First-principles data

Compound  Space group  Case  experimental value  Method  V/N [Å3/atom]
wurtzite InN  P63mc  -  volume 15.39 Å³/atom (diffraction)  GGA-PBE  16
rhombohedral Zn2ScAl3O8  R-3m, #166  (0001)-plane biaxial strain: +1.6%  -  GGA-PBEsol  10
alpha-Ti  -  uniaxially strained by +2.25% along [0001]  unstrained Ti (P63/mmc): volume 17.66 Å³/atom (diffraction)  EAM (force field)  18
cubic GeTe  -  -  volume 27.27 Å³/atom (diffraction)  LAK  28